Simulation summary

Formula; Space group; System; Functional; ΔHf [eV per atom]; measured
Ca1 O4 W1; Cmcm; -; r2SCAN meta-GGA; -2.80; Ca1 O4 W1 (I41/a): formation enthalpy = -392.5 kcal/mol (298 K)
Pr1 Sb1 Te1 Th1; F-43m; NM calculation; r²SCAN+rVV10; -1.23; -
gamma′-Ni3Ga; -; -; DFT-LDA; -0.33; -
TmZn3; Pnma; -; r2SCAN meta-GGA; -0.41; -
Ge2ON2; Cmc21; -; r2SCAN meta-GGA; -0.66; -
Be1 F4 Li2; Pnma; -; r²SCAN+rVV10; -3.37; Be1 F4 Li2 (R-3): formation enthalpy = -2273 kJ/mol (298 K, Kubaschewski's thermochemical tables)
Tl2HgGeTe4; I-42m; -; r2SCAN meta-GGA; -0.25; -
Al3 Fe1 Mg2 S8; Imm2; -; r2SCAN meta-GGA; -1.21; -
LaBeZrN3; Cmcm; -; DFT (PBE); -1.37; -
Ag1 F6 Fe1 Na2; P21/c; -; r2SCAN meta-GGA; -2.50; -
Au3 Cs1 H2 P2; P-3m1; -; r²SCAN+rVV10; -0.24; -
Ba1 F3 Fr1; Pnma; -; HSE06 hybrid DFT; -3.43; -
CuAl; P4/mmm; -; r2SCAN meta-GGA; -0.17; CuAl (η2, C2/m): formation enthalpy = -39.9 kJ/mol
Eu2OCl2; P-3m1; -; DFT (PBE); -2.44; -
Sn1 Tc1 Ti2; P4/mmm; -; r2SCAN meta-GGA; -0.41; -
Mn2 Ti1; P63/mmc; NM calculation; r2SCAN meta-GGA; 0.02; Mn2 Ti1 (P63/mmc): formation enthalpy = -86.75 kJ/mol (298 K, drop calorimetry)
Be1 La2 P4; I-42d; -; r2SCAN meta-GGA; -1.03; -
Cl1 Cs1 Rb1; R3m; -; r²SCAN+rVV10; -1.47; -
Rh1 Te2 Tl1; R-3m; NM calculation; r2SCAN meta-GGA; -0.37; -
Al2 Br1 Cl6 Li1; Cc; -; r²SCAN+rVV10; -1.79; -
Al1 Ni1 Si1; F-43m; NM calculation; r2SCAN meta-GGA; -0.53; -
Ag1 Cu1 S1; Cmcm; -; r²SCAN+rVV10; -0.15; -
K1 La2 Te2; P4/nmm; -; r2SCAN meta-GGA; -1.40; -
Ag1 F3; R-3c; -; r2SCAN meta-GGA; -1.15; -